First-principles data

Cu₆SeS₅ in Cm by r²SCAN -> density of states within about 0.4 eV of the Fermi energy 0.336 states/eV per atom
ZrWSe₂Te₂ in P3m1 by PBE+D3(BJ) (remark: doubtful) -> density of states within about 0.4 eV of the Fermi energy 0.502 states/eV per atom
Ca₂RuO₄ in Cmce by GGA-PBE (remark: doubtful: the run may have ended in a false, metastable or unconverged electronic or spin state) -> density of states within about 0.4 eV of the Fermi energy 0.556 states/eV per atom, largest single-site spin moment (m_max) 0.000 μB; vs experiment: Ca2RuO4 (Pbca): ordered moment 1.3 μB (for Ru, by neutron diffraction, on a powder)
polydymite (Ni₃S₄), -2.4% (001) biaxial strain by r²SCAN -> density of states within about 0.4 eV of the Fermi energy 0.508 states/eV per atom
HfW₂TiO₈ in Pmmm by LAK -> density of states within about 0.4 eV of the Fermi energy 0.568 states/eV per atom
PtNiSi2 in Pm by SCAN -> density of states within about 0.4 eV of the Fermi energy 0.280 states/eV per atom
HfV₂C₃ in C2/m, same cell size and shape as HfTa₂C₃ by GGA-PBE -> density of states within about 0.4 eV of the Fermi energy 0.578 states/eV per atom
MnB₂ in P6/mmm by r2SCAN+rVV10 -> density of states within about 0.4 eV of the Fermi energy 0.140 states/eV per atom, largest single-site spin moment (m_max) 3.019 μB; vs experiment: ordered moment 2.6 μB (powder, for Mn, neutron diffraction)
Ag₄PbP₁₀ in R3m, same cell size and shape as Cu₄PbP₁₀ by GGA-PBEsol -> density of states within about 0.4 eV of the Fermi energy 0.061 states/eV per atom
TiMoP in Pmn2₁, +2.4% (001) biaxial strain, out-of-plane dimension fixed by GGA-PBEsol -> density of states within about 0.4 eV of the Fermi energy 0.606 states/eV per atom, direction-averaged in-plane stress σip (positive for tension) 10.62 GPa
YVAs2 in P4/mmm, -3% biaxial strain in the (001) plane by GGA-PBEsol -> density of states within about 0.4 eV of the Fermi energy 0.707 states/eV per atom, largest single-site spin moment (m_max) 1.830 μB, strain-induced change in total energy 30.79 meV atom⁻¹, direction-averaged in-plane stress σip (positive for tension) -8.752 GPa
ordered Si₁.₅Ge₀.₅C in Cm, -2.4% (001) biaxial strain, out-of-plane dimension fixed by GGA-PBE -> density of states within about 0.4 eV of the Fermi energy 0.143 states/eV per atom
W2VCrN4 in Pmm2, +1% uniaxial strain along [100] by optB88-vdW -> density of states within about 0.4 eV of the Fermi energy 0.548 states/eV per atom
Mo3Sb7 in Im-3m, +1.5% uniaxial strain along [111] by r²SCAN -> density of states within about 0.4 eV of the Fermi energy 0.815 states/eV per atom, strain-induced change in total energy 2.549 meV atom⁻¹, stress along the uniaxial loading direction (positive for tension) 2.511 GPa
Pb₃Si₅C₄ in P3m1, under 4 GPa pressure by DFT-LDA -> density of states within about 0.4 eV of the Fermi energy 0.197 states/eV per atom
TaSnPt₂Te₈ in P2/m, -0.75% (001) biaxial strain by r2SCAN+D3(BJ) -> density of states within about 0.4 eV of the Fermi energy 0.517 states/eV per atom, strain-induced change in total energy 0.749 meV atom⁻¹, direction-averaged in-plane stress σip (positive for tension) -0.510 GPa
InAg₇O₄ in C2/m by GGA-PBE (remark: doubtful: the average over energy may be far from the value at the Fermi level itself, and can even change the other way) -> density of states within about 0.4 eV of the Fermi energy 0.088 states/eV per atom
Ti₂PtNiSi₂ in P2₁/m, sheared by +1.12% between the [100] and [010] axes by AM05 (remark: doubtful: the average over energy may be far from the value at the Fermi level itself, and can even change the other way) -> density of states within about 0.4 eV of the Fermi energy 0.509 states/eV per atom
Pt5AgCu3Al3 in P2/m, -2% biaxial strain in the (100) plane by RPBE -> density of states within about 0.4 eV of the Fermi energy 0.216 states/eV per atom
Ru₂IrCo in P3m1, +2% (0001) biaxial strain, out-of-plane dimension fixed by r²SCAN -> density of states within about 0.4 eV of the Fermi energy 0.959 states/eV per atom, spin polarisation in the vicinity of the Fermi level -15.53 %, largest single-site spin moment (m_max) 2.141 μB
BaPbRu₂O₆ in I4̄2m by LAK -> density of states within about 0.4 eV of the Fermi energy 0.280 states/eV per atom, spin polarisation in the vicinity of the Fermi level -71.97 %, largest single-site spin moment (m_max) 1.403 μB
Hf2TiWSi8 in C222 by r²SCAN -> density of states within about 0.4 eV of the Fermi energy 0.285 states/eV per atom
In₃Na₅O₄ in Pmm2, uniaxial strain ε = -0.5% along [010] by revPBE (remark: doubtful) -> density of states within about 0.4 eV of the Fermi energy 0.124 states/eV per atom
HfNb₂C₃ in C2/m, ordered, space group C2/m, 44% unlike pairs by GGA-PBE -> density of states within about 0.4 eV of the Fermi energy 0.323 states/eV per atom